Rb2LiCrH6 (space group P-3m1, No. 164) by PBEsol -> B0 17 GPa
ordered ZnS0.2Te0.8 (space group Imm2, No. 44) by r2SCAN -> directionally averaged hole effective mass (harmonic mean) 0.379 m_0
CdHgZnSe3 (space group P3m1, No. 156) by PBEsol -> frequency of the lowest Γ-point optical mode (negative values denote imaginary frequencies) 23.69 1/cm
TaV2 (space group Cmmm, No. 65), uniaxially strained by +1.6% along [100] by r2SCAN -> length of lattice vector a 4.472 Å, b 13.00 Å, c 3.104 Å, theoretical density 10.41 g/cm³, mean nearest-neighbour (NN) spacing 2.602 Å, shortest Ta–neighbor distance in the first coordination shell 2.657 Å
rock-salt HgS (space group Fm-3m) by r2SCAN -> average volume per atom 21.0 Å3/atom [experiment: HgS (F-43m): volume = 25.05 Å³/atom (diffraction)]
CsCd4Bi3 (space group P4/mmm, No. 123), with the lattice vectors of RbCd4Bi3 by r2SCAN -> mean nearest-neighbour (NN) spacing 3.102 Å, average of the 20 shortest interatomic distances from the Cs site 4.368 Å
Y3AlTe6 (space group R-3), at 1 GPa by GW (G0W0 from HSE06) -> computed smallest direct gap 2.022 eV
ordered BCl1.5I1.5 (space group P-6, No. 174), pressure: 1.5 GPa by HSE06+D3 -> average volume per atom 31.2 Å3/atom
ScTa5 (space group P-62m, No. 189), pressure: 1 GPa by optPBE-vdW -> mean density of states in a window of roughly ±0.2 eV centred on EF 1.324 states/eV per atom, enthalpy with the Cm phase taken as zero 58.51 meV atom⁻¹
Ti2Si2O7 (space group C2/m, No. 12), uniaxially strained by +0.75% along [010] by PBEsol -> mean density of states in a window of roughly ±0.4 eV centred on EF 0.475 states/eV per atom, spin polarization near EF 75.03 %, largest single-site spin moment (m_max) 0.676 μB, strain energy 0.286 meV atom⁻¹, uniaxial stress (tension positive) 0.360 GPa
AgCuSnTe3 (space group P21/m, No. 11) by r2SCAN -> length of lattice vector a 8.368 Å, b 4.325 Å, c 8.821 Å, theoretical density 7.007 g/cm³, mean nearest-neighbour (NN) spacing 2.811 Å, conventional-cell β 92.54 deg
HfIrIn5 (space group P4/mmm, No. 123) by vdW-DF-C09 -> computed Eg 0.00 eV
FePt2Zn (space group P4/mmm, No. 123), biaxial ε∥ = +2.4%, (001) plane by LDA (remark: doubtful) -> E_MCA (positive: easy axis, negative: easy plane) -0.071 meV atom⁻¹, MAE per unit volume (positive for easy-axis anisotropy) -0.841 MJ/m³
Ag5FBr4 (space group I4/mmm, No. 139) by r2SCAN -> average volume per atom 23.7 Å3/atom
ordered Cd0.5Mg0.5S0.5Te0.5 (space group I-4m2, No. 119), pressure: 2 GPa by PBEsol -> mean density of states in a window of roughly ±0.2 eV centred on EF 0.109 states/eV per atom
niobium oxide tribromide (NbOBr3) (space group Aem2, No. 39) by rev-vdW-DF2 -> me* 2.35 m_0